First-principles data

DFT-r2SCAN gives a Cl-on-O substitution (Cl_O) (site 4 of 8) in NiS2O8 (R3, #146) (1/24 substitution) (remark: doubtful: it includes the strain energy of another functional's geometry) a substitution energy of 0.15 eV.
DFT-PBE predicts that Al4Ru8NbTaTi2 (I4/mmm, #139) has an energy of mixing from TiTaRu4Al2 and TiNbRu4Al2 in the P4/mmm structure of 0.028 meV/atom.
DFT (LDA) gives MoSeTe (P-3m1, #164) a mean electron mass of 0.59 m_e.
DFT-PBEsol gives the (100) facet of sodium aluminum germanide NaAlGe (P4/nmm, #129) (12.4 Å slab) a surface energy of 0.61 J/m2.
DFT-r2SCAN gives a neutral Ta-on-Ge antisite defect (Ta_Ge) in ordered TaSi0.5Ge0.5 (Pmm2, #25) (calculated in a cell of 32 atoms) a density of states within about 0.4 eV of the Fermi level of 0.402 states/eV per atom.
AM05 gives a neutral Ga-on-As antisite defect (Ga_As) in ordered GaAs0.5Sb0.5 (P3m1, #156) (36-site supercell, all Δμ = 0 relative to the elemental phases) (remark: doubtful: it includes the strain energy of another functional's geometry) a defect formation energy of 1.39 eV.
HSEsol predicts that the copper aluminum gallium selenide Cu2AlGaSe4 (I-4, #82) has a calculated widest gap near the Fermi level of 1.493 eV and a calculated gap between filled and empty levels of 1.493 eV. Experiment gives CuAl0.5Ga0.5Se2 (alloy) a band gap of 2.21 eV (single crystal, 10 K, from A exciton series, wavelength-modulated reflectivity).
DFT-PBEsol predicts that the lanthanum scandium tantalum oxide LaScTa2O8 (C2, #5) (remark: doubtful: it includes the strain energy of another functional's geometry) has an energy of formation of -3.26 eV/atom.
DFT-PBEsol gives the (001) facet of gadolinium nitride GdN (Fm-3m, #225) (14.8 Å slab) a mean distance to the nearest neighbour of 2.379 Å, a distance between the film's outermost nuclei of 12.20 Å and a shortest distance between two atoms of 2.332 Å.
r2SCAN+D3(BJ)-ATM predicts that a freestanding sheet of 2H-GaS (layer count 4) has a calculated smallest direct gap of 2.470 eV. Experimentally, bulk GaS (P63/mmc) has a smallest direct gap of 3.05 eV.
MACE-MPA-0 (machine-learned potential) predicts that a C-on-As substitution (C_As) (next to 2 Al, 2 Ga and 2 Sc) in scandium gallium aluminum arsenide ScGaAl2As4 (I4/mmm, #139) (1/16 substitution) has a substitution energy of 1.81 eV.
LAK predicts that Si4C3Ge (Amm2, #38) has a density of states within about 0.4 eV of the Fermi level of 0.088 states/eV per atom.
DFT-PBE gives a neutral H interstitial (H_i) in TiTaAl4 intermetallic (Amm2, #38) (36-site supercell, all Δμ = 0 relative to the elemental phases) a defect formation energy of 0.43 eV.
DFT-PBEsol predicts that a film, in (100) orientation, of TiGa3 intermetallic (about 8 Å thick, with silicon in place of the outermost gallium) has a density of states within about 0.2 eV of the Fermi level of 0.454 states/eV per atom.
PW91 gives CrB-type VB(001) (5.9 Å slab) (remark: doubtful: it includes the strain energy of another functional's geometry) a surface energy of 3.83 J/m2.
DFT (LDA) predicts that a neutral W-on-Se antisite defect (W_Se) in ordered WS1.5Se0.5 (P3m1, #156) (calculated in a cell of 24 atoms) (remark: doubtful: the moment doesn't fit the electron count, so bands are partly filled on this k-mesh) has a net spin moment of the cell of 1.745 μB and a largest spin moment on one atom of 1.240 μB.
PBE+D3(BJ) predicts that a neutral Se-on-W antisite defect (Se_W) (site 2 of 2) in niobium tungsten molybdenum selenide NbW2MoSe8 (Pmm2, #25) (24-site supercell, all Δμ = 0 relative to the elemental phases) has a defect formation energy of 4.67 eV.
DFT-PBE gives Pb4S2SeTe(11-20) (R3m, #160) (8.8 Å slab) a calculated smallest direct gap of 1.337 eV.
DFT-PBE gives a neutral Al vacancy defect (v_Al) (site 2 of 3) in ordered Ga0.4Al0.6Sb (Cm, #8) (calculated in a cell of 30 atoms) a mean outward shift of the defect site's first shell of neighbours of -0.283 Å and a largest shift of a host atom of 0.336 Å.
DFT-PBEsol predicts that Ga6AsP3Sb2 (P1, #1) has a mean distance from P to its 4 nearest neighbours of 2.380 Å.
DFT-PBEsol gives a Sn-on-Mo substitution (Sn_Mo) in ordered W0.5Mo0.5N (Pmm2, #25) (1/8 substitution) a lattice constant a of 2.863 Å, a lattice constant b of 2.893 Å, a lattice constant c of 4.958 Å, a mean distance from the doped site to its 6 nearest neighbours of 2.337 Å and a change in volume per atom of 2.478 %.
HSEsol predicts that a Pt-on-Ni substitution (Pt_Ni) in half-Heusler NiTiSi (1/8 substitution) has a calculated widest gap near the Fermi level of 0.845 eV and a calculated gap between filled and empty levels of 0.845 eV.
DFT-r2SCAN gives a neutral Al vacancy in InGa2AlO6 (R3) (40-atom cell) a mean outward shift of the defect site's first shell of neighbours of 0.210 Å and a largest shift of a host atom of 0.300 Å.
DFT-PBE gives the (010) surface of Ga2AlAs3 (Imm2) (18.3 Å film) a calculated smallest direct gap of 1.046 eV.